DFT results

formula; space group; case; method; remark; result; observed
BaCuZnGa2; I-4m2; -; DFT-PBEsol; -; frequency of the lowest Γ-point optical mode (negative values denote imaginary frequencies) 39.02 1/cm; -
tetragonal ZnS (zinc(II) sulfide); P4₂/mnm, No. 136; -; PET-OMAD-S (machine-learned potential); -; average volume per atom 20.2 Å³/atom; ZnS (10-layer polytype, P63mc): volume = 19.76 Å³/atom (diffraction)
tetragonal AgNi₂VS₄; P4̄2m, No. 111; uniaxial strain ∥ [110]: +2.4%, transverse dimensions constant; OFR2; -; "electronic density of states near the Fermi level (within about 0.2 eV) 0.616 states/eV per atom; spin polarization near the Fermi level -79.47 %; largest atomic spin magnetic moment 0.653 Bohr magnetons"; -
tetragonal Be₂SSe; P4̄m2, No. 115; under 3 GPa pressure; PBEsol on HSE06 bands+SOC; -; "spherically averaged electron mobility μn (300 K) 783.2 cm² V⁻¹ s⁻¹; electron mobility (⊥ c, 300 K) 667.8 cm² V⁻¹ s⁻¹; μe,∥c (300 K) 1014 cm² V⁻¹ s⁻¹; μp at 300 K (isotropic average) 295.5 cm² V⁻¹ s⁻¹; hole drift mobility μp (⊥ c, T = 300 K) 313.3 cm² V⁻¹ s⁻¹; μh,c (300 K) 260.0 cm² V⁻¹ s⁻¹"; -
Rb2NaP; P63/mmc; -0.75% biaxial strain in the (0001) plane; PET-OMAD-S (machine-learned potential); -; average volume per atom 32.9 Å³/atom; -
monoclinic ScHfZr₃; Cm, No. 8; +0.8% (001) biaxial strain; DFT-r2SCAN; -; frequency of the lowest Γ-point optical mode (negative values denote imaginary frequencies) 83.83 1/cm; -
tetragonal Sc₂CoIn; P4/mmm, No. 123; -1% (100) biaxial strain; HISS; -; average volume per atom 19.4 Å³/atom; -
orthorhombic Mg₂GeZnO₄; Pmm2, No. 25; -; QSGW; -; computed direct gap Eg,dir 4.443 eV; -
BP; P-6m2; -2% uniaxial strain along [1-100]; DFT (LDA); -; frequency of the lowest Γ-point optical mode (negative values denote imaginary frequencies) 40.13 1/cm; -
ilmenite-type zinc metatitanate; -; -1.2% (0001) biaxial strain; DFT-PBEsol; without LO-TO splitting; ω_max(Γ) 704 1/cm; -
YAu4Sn; P6/mmm; -; TASK; -; electronic density of states near the Fermi level (within about 0.2 eV) 0.381 states/eV per atom; -
FeTaTeSe2; Pm; -; rVV10; not the ground state; net magnetization 0.35 Bohr magnetons per atom; -
cubic Y₂PtCd; Fm3̄m, No. 225; -; PET-OMAD-S (machine-learned potential); -; "Hill-averaged shear modulus GH 33.86 GPa; E_VRH 90.23 GPa; stiffness matrix element C11 124.5 GPa; stiffness matrix element C12 72.30 GPa; stiffness matrix element C44 40.29 GPa; Poisson's ratio from the Hill-averaged bulk and shear moduli 0.332"; -
trigonal Ca₂MgS₃; P3̄m1, No. 164; -; vdW-DF3-opt2; -; average electron effective mass 0.44 m₀; -
trigonal Ga₃NPSb; P3m1, No. 156; under 2 GPa pressure; DFT-r2SCAN; -; frequency of the lowest Γ-point optical mode (negative values denote imaginary frequencies) 47.83 1/cm; -
PtNiCu2; I4/mmm; -; vdW-DF2; -; "ρ0λ along c 12.39 10⁻¹⁶ Ω m²; ΔE relative to P4/mmm 3.28 meV atom⁻¹"; -
RuRhGa2; P4/mmm; -; PBEsol+SOC; -; electronic density of states near the Fermi level (within about 0.2 eV) 0.385 states/eV per atom; -
rhombohedral Ga₂O₃ (gallia); R3̄, No. 148; -; DFT-r2SCAN; -; "density 6.169 g/cm³; average nearest-neighbor distance 1.910 Å; lattice constant a 5.024 Å; lattice constant c 13.85 Å; mean Ga-site bond distance (CN = 6) 2.008 Å"; Ga2O3 (hexagonal): density = 6440 kg/m³
rhombohedral Ga₅N₂As₂Sb; R3m, No. 160; (0001) biaxial strain, ε∥ = +2%, ε⊥ = 0; SevenNet-0 (machine-learned potential); without LO-TO splitting; ω_max(Γ) 518 1/cm; -
trigonal Cd₂Hg₂Se₃Te; P3m1, No. 156; -; SevenNet-l3i5 (machine-learned potential); -; "stiffness matrix element C44 10.69 GPa; Poisson's ratio from the Hill-averaged bulk and shear moduli 0.366; polycrystalline P-wave velocity 2.924 km/s; polycrystalline transverse sound velocity 1.343 km/s; elastic-constant Debye temperature TD 141.9 K"; -
trigonal HfMo₃Ga₂C₂; P3m1, No. 156; -; SevenNet-l3i5 (machine-learned potential); -; frequency of the lowest Γ-point optical mode (negative values denote imaginary frequencies) 53.40 1/cm; -
orthorhombic ZrRhPdAu; Pmmm, No. 47; -; DFT-HSE06; -; "electronic density of states near the Fermi level (within about 0.2 eV) 0.134 states/eV per atom; Hill-averaged shear modulus GH 92.28 GPa; E_VRH 239.5 GPa; Poisson's ratio from the Hill-averaged bulk and shear moduli 0.298; polycrystalline P-wave velocity 5.006 km/s; polycrystalline transverse sound velocity 2.687 km/s"; -
monoclinic Ag₃TaS₂Te₂; C2, No. 5; -; DFT-PBEsol; -; "polycrystalline transverse sound velocity 1.104 km/s; elastic-constant Debye temperature TD 125.5 K"; -
tetragonal Cu₄As; I4/m, No. 87; uniaxially strained by -1.2% along [110]; DFT-PBEsol; -; frequency of the lowest Γ-point optical mode (negative values denote imaginary frequencies) 117.0 1/cm; -